Simulation summary

Compound & Symmetry & Case & Functional & Result & lab value \\
\hline
RbTi2(PO4)3 & R-3c, No. 167 & - & DFT-r2SCAN & cohesive energy (E_c) 5.81 eV/atom & - \\
CuH & P63mc & - & vdW-DF2 & elastic tensor component C33 108 GPa; elastic tensor component C44 24.1 GPa; elastic tensor component C66 23.5 GPa & - \\
CsLaP4O12 & P21, No. 4 & - & BLYP & heat of formation -2.48 eV/atom & - \\
Na2Mg(CO3)2 & R-3 & - & r²SCANh & isotropic shear modulus 42.2 GPa; Young's modulus (isotropic average) 107 GPa; Poisson's ratio of a randomly oriented polycrystal 0.269; elastic tensor component C11 189 GPa; elastic tensor component C12 49.4 GPa; elastic tensor component C13 34.4 GPa & - \\
yttrium barium copper oxide & Pmmm, No. 47 & - & rev-vdW-DF2 & heat of formation -2.01 eV/atom & formation enthalpy -2660 kJ/mol (solution calorimetry) \\
cubic double perovskite Ba2YbTaO6 & - & - & r²SCAN+D4 & cell volume per atom 14.7 Å³/atom & volume 14.77 Å³/atom (diffraction) \\
NaCl-type lanthanum monoselenide & - & - & DFT-r2SCAN & cell volume per atom 28.5 Å³/atom & volume 27.65 Å³/atom (diffraction) \\
YCu2 & Imma, No. 74 & - & r²SCAN+D3 & cell volume per atom 17.2 Å³/atom & volume 18.07 Å³/atom (diffraction) \\
La3Si2 & P4/mbm, No. 127 & - & DFT-PBE & heat of formation -0.63 eV/atom & - \\
magnesium chromite & Cmcm, No. 63 & - & vdW-DF-cx & calculated band-gap energy 1.42 eV & MgCr2O4 (Fd-3m): band gap 3.47 eV (nanostructure, UV-vis absorbance) \\
UB2 & P6/mmm & - & DFT-PBEsol & cell volume per atom 10.7 Å³/atom & volume 11.28 Å³/atom (diffraction) \\
orthorhombic silicon disulfide & - & - & vdW-DF2 & cell volume per atom 26.5 Å³/atom & volume 24.96 Å³/atom (diffraction) \\
NaYTe4O10 & P42/nbc, No. 133 & - & vdW-DF2 & unit-cell parameter a 9.123 Å; lattice parameter c 14.050 Å & a = 8.934, c = 13.485 Å (298 K, diffraction) \\
orthorhombic chrome carbide & - & - & DFT (LDA) & cell volume per atom 8.3 Å³/atom & volume 8.98 Å³/atom (diffraction) \\
Lu2O3 & Ia-3 & - & revPBE+D3 & bulk modulus B_0 151 GPa & bulk modulus 161 GPa (powder, sonic resonance) \\
K4Nb2S11 & Pca21 & on the r2SCAN+rVV10 structure & r²SCANh & calculated band-gap energy 2.24 eV & - \\